Simulation summary

According to PBE, LaBrCl₂ (Pm) (-1.5% [100] uniaxial strain) has a theoretical band-gap energy of 4.10 eV.
At the HSEsol level, BP (P6₃/mmc) shows a theoretical band-gap energy of 0.00 eV. Measurements on BP (F-43m) find a band gap of 2.0 eV (300 K).
At the PBE+D3(BJ) level, ordered PtS₀.₇₅Se₀.₇₅Te₀.₅ (Pm) shows a formation energy of -0.22 eV atom⁻¹.
At the rev-vdW-DF2 level, rhombohedral CrBr₃ (-0.5% (0001) biaxial strain) shows a strain perpendicular to the (0001) plane of 0.244 %.
According to LDA, MoTaC₂ (P3̄m1) (same cell size and shape as TaNbC₂) has a DOS near EF (about ±0.2 eV) of 0.606 states/eV per atom and a mean Fermi velocity ⟨vF⟩ of 3.460 10⁵ m/s.
At the PBE level, NiW₄Zr₆Hf₃ (P6₃/mmc) shows a formation energy of -0.13 eV atom⁻¹.
At the PBE level, Fe₃SrSi₂ (Imma) shows a net spin moment of 0.66 μ_B/atom.
According to PBEsol, Cd₂Co₃Fe₃C₂ (P4mm) has a net spin moment of 0.53 μ_B/atom.
At the PBEsol level, ordered Ge₀.₂₅Si₀.₇₅ (Imm2) (+1.5% biaxial (010) strain at constant perpendicular cell length) shows an average nearest-neighbour interatomic distance of 2.388 Å, a shortest bond length from Ge to its first coordination sphere of 2.415 Å and a longest Ge–neighbour distance in the first coordination sphere of 2.462 Å.
At the rSCAN level, NbMoN2 (P-3m1) (-4.5% uniaxial strain along [0001]) shows a DOS near EF (about ±0.2 eV) of 0.388 states/eV per atom and a mean Fermi velocity ⟨vF⟩ of 6.009 10⁵ m/s.
According to PBE, TaSiCSn (Pmm2) (at p = 2.5 GPa) has a DOS near EF (about ±0.2 eV) of 0.562 states/eV per atom and a mean Fermi velocity ⟨vF⟩ of 3.688 10⁵ m/s.
At the PBEsol level, AlGaZn₃O₆ (R3m) shows a theoretical band-gap energy of 1.28 eV.
According to PBE+D3(BJ), ordered Mg₀.₅Zn₀.₅O (P3m1) (P3m1 ordered phase, 38% dissimilar pairs) has a mean atomic volume of 12.0 Å³ per atom.
At the PBE level, Ta2WOs (Fm-3m) shows a second-order elastic constant C44 of 118.2 GPa, an isotropic Poisson ratio (VRH) of 0.289, an aggregate compressional wave velocity VP of 4.941 km s⁻¹, an isotropic aggregate VS of 2.692 km s⁻¹ and a θD from elastic constants of 351.0 K.
According to r2SCAN, Mg₃SbBi (P3m1) (-0.8% (0001) biaxial strain) has a strain energy Es of 1.128 meV/atom and a mean biaxial stress (tension positive) of -0.854 GPa.
According to revPBE, ordered CoGe₀.₂₅Si₀.₇₅ (Pm) has a mean atomic volume of 12.3 Å³ per atom.
According to PBE, PbCdO₂ (P4mm) (remark: doubtful) has a me* of 0.72 mₑ.
According to r2SCAN, CoPt3Ni2Si3 (P3m1) has a mean atomic volume of 14.1 Å³ per atom.
At the PBE level, NbLi₇O₆ (R3) (+2% biaxial (0001) strain at constant perpendicular cell length) (remark: doubtful) shows a me* of 2.62 mₑ.
According to HSE06@PBE, ordered Hf₀.₂₅Zr₀.₇₅O₂ (P4̄m2) (-1.6% [001] uniaxial strain) has a theoretical min. direct gap of 6.118 eV.
According to PBEsol, PbSi₄C₅ (I4̄) has a mean atomic volume of 11.5 Å³ per atom.
At the PET-OMat-S (machine-learned potential) level, VBGe₂ (P3m1) shows a mean atomic volume of 15.4 Å³ per atom.
According to SevenNet-0 (machine-learned potential), CdPb₃S₄ (Pmmm) (+1% (001) biaxial strain) has a mean atomic volume of 25.8 Å³ per atom.
At the PBEsol level, GeCN₂O (P2₁) shows a theoretical min. direct gap of 4.069 eV.